Calculated properties

Task: estimate the DFT-LDA result for AuIn3 [P63/mmc].
Answer: near-Fermi-level density of states (DOS, window half-width ≈ 0.2 eV) 0.407 states/eV per atom

Q: What does rev-vdW-DF2 give for CSW [C2/m, No. 12] (at a pressure of 2.5 GPa)?
A: The near-Fermi-level density of states (DOS, window half-width ≈ 0.2 eV) is 0.396 states/eV per atom.

Q: What does RPBE give for AgNi [R-3m, No. 166] (remark: doubtful)?
A: The near-Fermi-level density of states (DOS, window half-width ≈ 0.2 eV) is 0.967 states/eV per atom and the spin polarisation near the Fermi level is -45.81 %.

Q: What does r²SCAN give for Se3Te [P4/mmm, No. 123] (uniaxial ε_[001] = +1.6%, ε_⊥ = 0)?
A: The near-Fermi-level density of states (DOS, window half-width ≈ 0.2 eV) is 0.524 states/eV per atom and the σ_uniaxial (tensile > 0) is 1.659 GPa.

As measured, Au (Fm-3m) has a shear modulus of 27 GPa, a Young's modulus of 80 GPa (fcc, 298 K), a C11 of 186 GPa (single crystal, 298 K, adiabatic) and a C12 of 163.8 GPa (fcc, single crystal, 298 K, adiabatic).
Q: What does DFT-LDA give for fcc gold?
A: The near-Fermi-level density of states (DOS, window half-width ≈ 0.2 eV) is 0.280 states/eV per atom, the mean magnitude of the group velocity on the Fermi surface is 13.46 10⁵ m/s, the G_VRH is 25.46 GPa, the isotropic Young's modulus in the Voigt–Reuss–Hill (VRH) scheme is 73.25 GPa, the elastic stiffness constant C11 is 216.7 GPa and the elastic stiffness constant C12 is 189.2 GPa.

Task: estimate the r²SCAN+rVV10 result for AlCoMoTi [Pmmm, No. 47] (+1.5% (010) biaxial strain).
Answer: near-Fermi-level density of states (DOS, window half-width ≈ 0.2 eV) 1.059 states/eV per atom, mean magnitude of the group velocity on the Fermi surface 3.109 10⁵ m/s, strain energy E_s 5.594 meV/atom and average in-plane stress (tensile positive) 4.372 GPa

Task: estimate the GGA-PBE result for HfIn2Si2Ta [P-3m1, No. 164].
Answer: near-Fermi-level density of states (DOS, window half-width ≈ 0.2 eV) 0.482 states/eV per atom

Task: estimate the WC result for Ti3Zn [Pmm2, No. 25] (+0.75% (001) biaxial strain).
Answer: near-Fermi-level density of states (DOS, window half-width ≈ 0.2 eV) 1.033 states/eV per atom, mean magnitude of the group velocity on the Fermi surface 1.486 10⁵ m/s, strain energy E_s 1.045 meV/atom and average in-plane stress (tensile positive) 1.479 GPa

Q: What does GGA-PBEsol give for Co3GeSi2Ti3 [P-62m, No. 189] (at a pressure of 3 GPa)?
A: The near-Fermi-level density of states (DOS, window half-width ≈ 0.2 eV) is 0.733 states/eV per atom.

Task: estimate the GGA-PBEsol result for alpha-elemental magnesium (+3% (10-10) biaxial strain).
Answer: near-Fermi-level density of states (DOS, window half-width ≈ 0.2 eV) 0.426 states/eV per atom and average in-plane stress (tensile positive) 1.856 GPa

Task: estimate the GGA-PBEsol result for CaNdO5V2 [P4/mmm, No. 123] (cell parameters taken from BaNdV2O5) (remark: doubtful: the cells may be in different spin or electronic states, so their differences needn't come from the stated change).
Answer: near-Fermi-level density of states (DOS, window half-width ≈ 0.2 eV) 1.318 states/eV per atom and spin polarisation near the Fermi level 60.78 %

Q: What does GGA-PBE give for MnP-type nickel monosilicide [Pnma, No. 62]?
A: The near-Fermi-level density of states (DOS, window half-width ≈ 0.2 eV) is 0.279 states/eV per atom.

Task: estimate the revTPSS result for HfTiC2 [P4/mmm].
Answer: near-Fermi-level density of states (DOS, window half-width ≈ 0.2 eV) 0.146 states/eV per atom

Task: estimate the vdW-DF result for PdTi2Zn [P4/mmm, No. 123] (-3% (001) biaxial strain).
Answer: near-Fermi-level density of states (DOS, window half-width ≈ 0.2 eV) 1.171 states/eV per atom, mean magnitude of the group velocity on the Fermi surface 2.272 10⁵ m/s, strain energy E_s 6.211 meV/atom and average in-plane stress (tensile positive) -2.028 GPa

Task: estimate the PBE+SOC result for white tin (elemental tin) (+1% (110) biaxial strain).
Answer: near-Fermi-level density of states (DOS, window half-width ≈ 0.2 eV) 0.472 states/eV per atom and mean magnitude of the group velocity on the Fermi surface 12.48 10⁵ m/s

In experiments on FeHO2 (Pnma), the ordered moment is 4.45 μB (for Fe, at 15 K, by neutron diffraction, on a powder).
Q: What does GGA-PBEsol give for FeHO2 [Pmn21, No. 31]?
A: The near-Fermi-level density of states (DOS, window half-width ≈ 0.2 eV) is 0.460 states/eV per atom, the spin polarisation near the Fermi level is -99.67 %, the maximum atom-resolved spin moment is 0.916 μ_B and the total energy with respect to the Pnma structure is -17.59 meV/atom.

Q: What does GGA-PBE give for Cd2InN [Cmcm, No. 63]?
A: The near-Fermi-level density of states (DOS, window half-width ≈ 0.2 eV) is 0.262 states/eV per atom.

Q: What does r²SCAN+rVV10 give for RbSr3AsSe2 [P4/mmm] (-2% biaxial strain in the (001) plane)?
A: The near-Fermi-level density of states (DOS, window half-width ≈ 0.2 eV) is 0.201 states/eV per atom.

Q: What does r²SCAN give for WMo [Pmm2] (+2.4% uniaxial strain along [010])?
A: The near-Fermi-level density of states (DOS, window half-width ≈ 0.2 eV) is 0.470 states/eV per atom.

Task: estimate the r²SCAN result for rutile NbO2 [P42/mnm].
Answer: near-Fermi-level density of states (DOS, window half-width ≈ 0.2 eV) 0.493 states/eV per atom

Task: estimate the PBE+D3(BJ) result for HfPtSe6Ti [P3m1, No. 156] (+4.5% (0001) biaxial strain) (remark: doubtful).
Answer: near-Fermi-level density of states (DOS, window half-width ≈ 0.2 eV) 0.281 states/eV per atom

Task: estimate the GGA-PBE result for Ge2NiSi2Ta [F222, No. 22].
Answer: near-Fermi-level density of states (DOS, window half-width ≈ 0.2 eV) 0.615 states/eV per atom

Q: What does WC give for CTiW [R3m, No. 160]?
A: The near-Fermi-level density of states (DOS, window half-width ≈ 0.2 eV) is 0.691 states/eV per atom and the mean magnitude of the group velocity on the Fermi surface is 2.683 10⁵ m/s.

Task: estimate the DFT-LDA result for AuCu I.
Answer: near-Fermi-level density of states (DOS, window half-width ≈ 0.2 eV) 0.267 states/eV per atom

Task: estimate the GGA-PBEsol result for As2Ga2InN [P3m1, No. 156].
Answer: near-Fermi-level density of states (DOS, window half-width ≈ 0.2 eV) 0.114 states/eV per atom

Task: estimate the r²SCAN result for a two-dimensional crystal of Ca2ClFeO3.
Answer: near-Fermi-level density of states (DOS, window half-width ≈ 0.2 eV) 0.103 states/eV per atom, spin polarisation near the Fermi level -37.37 % and maximum atom-resolved spin moment 3.911 μ_B

Task: estimate the GGA-PBE result for Ge2PdPt3Si2 [Pm, No. 6].
Answer: near-Fermi-level density of states (DOS, window half-width ≈ 0.2 eV) 0.248 states/eV per atom

Q: What does r²SCAN+rVV10 give for AuSn8Sb [C222] (+1.5% biaxial strain in the (100) plane) (remark: doubtful)?
A: The near-Fermi-level density of states (DOS, window half-width ≈ 0.2 eV) is 0.500 states/eV per atom.

Task: estimate the GGA-PBE result for C2MoSi [R3m, No. 160].
Answer: near-Fermi-level density of states (DOS, window half-width ≈ 0.2 eV) 0.395 states/eV per atom and mean magnitude of the group velocity on the Fermi surface 3.009 10⁵ m/s

Task: estimate the DFT-LDA result for CN3NbTa3 [Cm, No. 8] (at a pressure of 12 GPa).
Answer: near-Fermi-level density of states (DOS, window half-width ≈ 0.2 eV) 0.316 states/eV per atom

Q: What does r²SCAN give for AsGa4N3 [P3m1, No. 156]?
A: The near-Fermi-level density of states (DOS, window half-width ≈ 0.2 eV) is 0.096 states/eV per atom.

Q: What does GGA-PBE give for B3InP4 [P-4m2, No. 115]?
A: The near-Fermi-level density of states (DOS, window half-width ≈ 0.2 eV) is 0.049 states/eV per atom.